Computed values

Calculations on WRbN₂F in P4/mmm with optB86b-vdW yield a density of states N(E) averaged over approximately EF ± 0.2 eV of 0.331 states/eV per atom.

Calculations on AlScO₃ in R3c (ε_biax = +3% in the (0001) plane) with GGA-PBE yield a mean atomic volume of 10.4 Å^3/atom. Experiment gives unstrained AlScO3 (Pnma) a volume of 9.30 Å³/atom (diffraction).

With optB88-vdW, we obtain for Hg₆SSe₅ in Cm (keeping the Cd₆SSe₅ lattice) a calculated Eg of 0.00 eV.

Calculations on cubic perovskite HfSnO₃ with PBE+U yield a hole eff. mass (directional harmonic avg.) of 0.403 m0, a VRH shear modulus G of 82.74 GPa, a modulus of elasticity (Hill average) of 213.1 GPa, an elastic stiffness constant C11 of 324.9 GPa and an elastic stiffness constant C12 of 88.69 GPa.

With GGA-PBE, we obtain for TiSrO₃ in Imma (ε_biax = -1.6% in the (001) plane) a strain energy of 7.025 meV/atom and a mean in-plane normal stress in the tension-positive convention of -5.619 GPa.

Calculations on Cu2ThN2 in P-3 (at 6 GPa) with PET-OMat-S (machine-learned potential) yield a mean atomic volume of 13.1 Å^3/atom.

Calculations on Al₃YSc₂N₆ in C2/m with LAK yield an average electron effective mass of 0.35 m0.

With HSE06@PBE, we obtain for hexagonal La₂O₃ (+0.75% uniaxial deformation along [11̄00]) a calculated direct band gap of 5.783 eV. Experiment gives La2O3 (C-form, Ia-3) an optical gap of 5.6 eV (film, onset of strong absorption, UV absorption edge).

With DFT-LDA, we obtain for InBN₂ in P3m1 (remark: doubtful: the cell is unstable against strain in DFT) an elastic stiffness constant C11 of 135.4 GPa, an elastic stiffness constant C12 of 249.9 GPa, an elastic stiffness constant C13 of 111.9 GPa, an elastic stiffness constant C33 of 587.1 GPa and an elastic stiffness constant C44 of 59.09 GPa.

With GFN1-xTB (tight binding), we obtain for 15R-SiC (+2.25% shear, axes [0001] and [112̄0]) (remark: doubtful) an average electron effective mass of 0.54 m0. In the lab, unstrained SiC (15R, R3m) shows an electron mass of 1 m_e.

With PET-OMat-S (machine-learned potential), we obtain for ordered Ta₀.₂₅Nb₀.₇₅As₀.₅P₀.₅ in Cm (+1.6% uniaxial deformation along [100]) a mean atomic volume of 17.1 Å^3/atom.

With HSE, we obtain for KCsTeCl₆ in F4̄3m (ε_biax = +3% in the (111) plane) a calculated direct band gap of 3.653 eV.

With PET-OMat-S (machine-learned potential), we obtain for Pd₄LaCaGe₄ in C2/m (+3% uniaxial deformation along [010]) a strain energy of 4.364 meV/atom and a σ (uniaxial, tension positive) of 2.470 GPa.

With vdW-DF-cx, we obtain for Mo2Ta2TiSe10 in P3m1 a mean atomic volume of 21.1 Å^3/atom.

With Stillinger-Weber (force field), we obtain for 4H-ZnS in P63mc (+2.4% biaxial strain in the (0001) plane) a strain energy of 6.581 meV/atom and a mean in-plane normal stress in the tension-positive convention of 2.316 GPa.

With r²SCAN, we obtain for ZnS₃ in P4̄m2 (remark: doubtful: it includes the strain energy of another functional's geometry) a formation energy from the elements of -0.06 eV atom⁻¹.

With TPSS, we obtain for ThSbTe in P4/nmm (remark: doubtful: it includes the strain energy of another functional's geometry) a formation energy from the elements of -1.11 eV atom⁻¹.

With GGA-PBE, we obtain for Ti₃PbSr₂O₉ in P4/mmm (ε_biax = +1% in the (001) plane) (remark: doubtful: the result may have an error that comes from the set-up or the analysis) a hole eff. mass (directional harmonic avg.) of 1.451 m0.

With GGA-PBE, we obtain for Co₃Fe in Pmm2 a unit-cell edge length a of 2.513 angstrom, a b lattice parameter of 4.111 angstrom, a c-axis lattice parameter of 4.306 angstrom, a crystallographic density Dx of 8.684 g/cm3, a mean NN distance of 2.485 angstrom and a shortest bond length from Fe to its first coordination sphere of 2.491 angstrom.

With r²SCAN, we obtain for WTi in Pm3̄m a density of states N(E) averaged over approximately EF ± 0.2 eV of 1.606 states/eV per atom, a ⟨vF⟩ of 4.607 10⁵ m/s and a ΔE (vs. P4/mmm phase) of -7.91 meV/atom.

Calculations on GeSiN₂O in Cc (-2% uniaxial deformation along [010]) with GGA-PBEsol yield a mean atomic volume of 12.7 Å^3/atom.

With GGA-PBEsol, we obtain for BAlN₂ in Pmn2₁ a min. optical phonon freq. at Γ (imag. as negative) of 280.1 cm-1.

Calculations on Cu₃Co in Pmm2 with vdW-DF (remark: doubtful) yield a ⟨vF⟩ of 2.941 10⁵ m/s.

Calculations on PNbS₄ in I4̄ (ε_biax = +1% in the (001) plane) with r²SCAN yield a min. optical phonon freq. at Γ (imag. as negative) of 109.8 cm-1.

With GGA-PBE, we obtain for MnBaSb₂ in I4/mmm (+3.6% shear, axes [110] and [001]) (remark: not the ground state) a mean NN distance of 3.049 angstrom, a shortest bond length from Sb to its first coordination sphere of 2.731 angstrom and a largest Sb–ligand distance in the first coordination shell of 3.174 angstrom.

Calculations on SnHfSr₂O₆ in P4/mmm with GGA-PBEsol yield a calculated direct band gap of 3.058 eV.

With GGA-PBEsol, we obtain for GeSi₂ in Cm (+1.6% strain along [010], no Poisson relaxation) a calculated direct band gap of 0.245 eV.

With GGA-PBEsol, we obtain for a nanosheet of GeO an EA of 3.50 eV.

With PBE+D3(BJ), we obtain for BiSbTe3 in R3m (at 4.5 GPa) a mean atomic volume of 29.8 Å^3/atom.

With r²SCAN, we obtain for TaPb₂ScO₆ in P4/mmm (Pmmm prior to relaxation) a formation energy from the elements of -2.58 eV atom⁻¹.

Calculations on a nanosheet of ReMoSe₄ (uniaxial strain εyy = +0.8%, y in-plane and ⊥ shortest lattice vector) with r²SCAN yield a WF of 4.52 eV.

Calculations on CdLiCsF₄ in P4/mmm with GGA-PBE yield a hole eff. mass (directional harmonic avg.) of 1.633 m0.